compound, space group, case, method, remark, result, experimental value
TaNi2Ru, P4/mmm, -, r²SCAN, -, volume 12.9 Å³ per atom, -
Ta5Si3B, P63/mcm, (0001) surface, r²SCAN, -, surface energy 2.57 J/m², -
Sc7TiB16, "P6/mmm, No. 191", -, r²SCAN, -, density 3.76 g/cm³; energy above competing phases 9 meV/atom; cohesive energy 6.40 eV/atom; states at Fermi level 0.27 per eV per atom, -
CaNi(0001) slab, "R-3m, No. 166", -, RPBE, -, adsorption energy of H by RPBE -0.46 eV; adsorption energy of O by RPBE -1.86 eV; adsorption energy of H less that of O by RPBE 1.40 eV, -
Sb2TeS2, Pnma, (301) surface, r2SCAN+rVV10, -, surface energy 0.20 J/m², -
Cu7Ag, "Fm-3m, No. 225", carbon in an interstitial position (C_i), r²SCAN, sensitive to the k-mesh, binding energy of one added C atom -2.26 eV, -
KMg3Ga8, P3m1, no spin, r²SCAN, -, formation energy -0.06 eV per atom, -
BaAl3Si, "I4mm, No. 107", -, r²SCAN, -, shear modulus 39 GPa; Young's modulus 96 GPa, -
Li2CaSiO4, "I-42m, No. 121", gap: G0W0, G₀W₀@r2SCAN, -, "calculated least direct gap by G0W0, before the exciton 9.10 eV", -
YCoNi(031) slab, "Imma, No. 74", -, r²SCAN, -, work function 3.30 eV, -
Sr12Co10O27, "P1, No. 1", -, r²SCAN, with most of the surface rearranged, flatness of the equilibrium shape 1.07; share of the equilibrium shape on its main form of face 17 %; mean surface energy of the equilibrium shape 0.88 J/m²; formation energy of a 5 nm particle -2.111 eV per atom, -
Ta5W3, "P4/mmm, No. 123", -, r2SCAN+rVV10, -, formation energy -0.09 eV per atom, -
cubic BP(211) slab, -, -, r2SCAN+rVV10, may be polar, surface energy 2.67 J/m², -
cubic PbZrO3, Pm-3m, -, r2SCANh, -, volume 14.3 Å³ per atom, "PbZrO3 (Pbam): volume = 14.27 Å³/atom (100 K, diffraction)"
ErAl2, "Fd-3m, No. 227", -, r²SCAN, -, formation energy -0.58 eV per atom, -
Hf6N5, "C2/m, No. 12", -, r²SCAN, -, elongation of the equilibrium shape 1.02; flatness of the equilibrium shape 1.01; share of the equilibrium shape on its main form of face 66 %; mean surface energy of the equilibrium shape 1.663 J/m²; formation energy of a 5 nm particle -1.546 eV per atom; sphericity of the equilibrium shape 0.82, -
Sc5Sb3S, "P6_3/mcm, No. 193", -, r2SCAN+rVV10, -, magnetic moment 0.00 μB per atom, -
ScInS3, "P2_1/m, No. 11", -, r2SCAN+rVV10, -, formation energy -1.46 eV per atom, -
Li2Ba2HfS5, C2/m, -, r²SCAN, -, electronic permittivity by r2SCAN 5.18, -
Ag2GeO3, "P2_12_12_1, No. 19", fluorine in an interstitial position (F_i), "the study of a defect (r2SCAN, against HSE06's band edges, with one trapped carrier's self-interaction removed)", -, "defect's formation energy in mid-gap, under the growth that favours it 1.28 eV; interstitial's formation energy in mid-gap, from its element -1.14 eV", -
Sr7Cu8ZnO16, Fmm2, -, r2SCAN+U, -, formation energy -1.83 eV per atom, -
Ba2TmNbO6, Fm-3m, (100) surface, band alignment in G0W0 (on r2SCAN's bands), 4f levels left out, ionisation energy by G0W0 at the most stable face 6.05 eV; electron affinity by G0W0 at the most stable face 1.07 eV, -
Y5Ga3, "P6_3/mcm, No. 193", -, r²SCAN, -, density 5.12 g/cm³; energy above competing phases 30 meV/atom; cohesive energy 4.22 eV/atom; states at Fermi level 0.89 per eV per atom, -
Sr7Ag8In(AsO4)8, "P1, No. 1", -, HSE, -, calculated band gap 0.00 eV, -
B2 ScIr, "Pm-3m, No. 221", -, r²SCAN, -, bulk modulus 181 GPa, -
Sc5Zr3N8, "R-3m, No. 166", chlorine in an interstitial position (Cl_i), r²SCAN, -, change of the cell's net moment with one Cl atom added 0.00 μB, -
LaPd2Ge(100) slab, "Pnma, No. 62", -, "RPA, on RPBE's structures", -, adsorption energy of H in the RPA -0.21 eV, -
beta-Zn2P2O7, "C2/m, No. 12", -, r²SCAN, -, magnetic moment 0.00 μB per atom, -
AgCuCdSiTe4, I-4, "neutral Cu vacancy, Cu-rich", r²SCAN, -, formation energy 0.19 eV, -
Zr2Rh5Al, "Pbam, No. 55", -, r²SCAN, -, bulk modulus 211 GPa, -
T′-La2CuO4, I4/mmm, -, r²SCAN, -, volume 14.5 Å³ per atom, La2CuO4 (Cmce): volume = 13.58 Å³/atom (diffraction)
Ni3Cu, "I4/mmm, No. 139", beryllium in an interstitial position (Be_i), r²SCAN, -, binding energy of one added Be atom -1.58 eV; volume that one added Be atom takes up 10.6 Å³; change of the cell's net moment with one Be atom added -1.08 μB, -